Simulation summary

tetragonal CsRbK4Te2H2 (I4/mmm), under uniaxial strain of -1.5% in the [110] direction
functional: r2SCAN
remark: without LO-TO splitting
highest-frequency Γ mode without LO–TO splitting: 876 cm-1

alpha-Ta2C (P-3m1), +1.2% shear strain between [11-20] and [1-100]
functional: MACE-MPA-0 (machine-learned potential)
remark: without LO-TO splitting
highest-frequency Γ mode without LO–TO splitting: 579 cm-1

triclinic MgZnSi2Sb3P (P1), under uniaxial strain of -1.6% in the [001] direction
functional: HSE06
remark: without LO-TO splitting
highest-frequency Γ mode without LO–TO splitting: 453 cm-1

tetragonal MnNi2Al3 (P4/mmm)
functional: PET-OMat-S (machine-learned potential)
remark: without LO-TO splitting
highest-frequency Γ mode without LO–TO splitting: 336 cm-1

tetragonal BiCuSeO (P4/nmm), P = 3 GPa
functional: PBEsol
remark: without LO-TO splitting
highest-frequency Γ mode without LO–TO splitting: 430 cm-1

cubic MgIn3O (Pm-3m)
functional: PBEsol
remark: without LO-TO splitting
highest-frequency Γ mode without LO–TO splitting: 141 cm-1

3R-WS2 (R3m), at 1 GPa
functional: rev-vdW-DF2
remark: without LO-TO splitting
highest-frequency Γ mode without LO–TO splitting: 427 cm-1
experiment: WS2 (P63/mmc) at ambient pressure: highest zone-centre phonon = 438.3 cm⁻¹ (powder, 300 K, infrared reflectance)

trigonal In2Ga3AlN6 (P3m1)
functional: r2SCAN
remark: without LO-TO splitting
highest-frequency Γ mode without LO–TO splitting: 803 cm-1